Comparing methods with experiment: volume

BaAl2Si3O4N4 (Cmc21): calculated: r2SCAN 13.15 Å³/atom | lab: 13.14 Å³/atom (298 K, diffraction)
Al2SiO4F2 (Pnma): calculated: HSE06 9.57 Å³/atom; r2SCAN 9.54 Å³/atom | lab: 9.57 Å³/atom (298 K, diffraction); 9.60 Å³/atom (diffraction); 9.55 Å³/atom (293 K, diffraction)
Hf3Pd4P3 (Pnma): calculated: r2SCAN 15.52 Å³/atom | lab: 15.40 Å³/atom (295 K, diffraction)
Cs2S2O8 (P21/c): calculated: r2SCAN 18.36 Å³/atom | lab: 18.15 Å³/atom (diffraction)